alluaudite-type NaCdIn2(PO4)3: calculated and measured properties

Volume. Calculations give 12.65 Å³/atom with r2SCAN+rVV10 and 12.82 Å³/atom with r2SCAN meta-GGA. Measurements give 12.70 Å³/atom (diffraction).